Calculated properties

According to SevenNet-0 (machine-learned potential), Li₅BiF₈ (C2/m) has a volume of 12.0 Å3/atom.

At the HISS level, platinum(II) sulfide (R3m) shows a volume of 16.5 Å3/atom. In the lab, PtS (P42/mmc) shows a volume of 18.36 Å³/atom (diffraction).

According to GFN1-xTB (tight binding), ordered Si₀.₅Ge₀.₅ (P6₃mc) has a volume of 23.1 Å3/atom.

According to DFT-LDA, Sn₂TaSe₄Te₂ (C2/m) (+1% biaxial strain parallel to (001)) has a volume of 25.8 Å3/atom.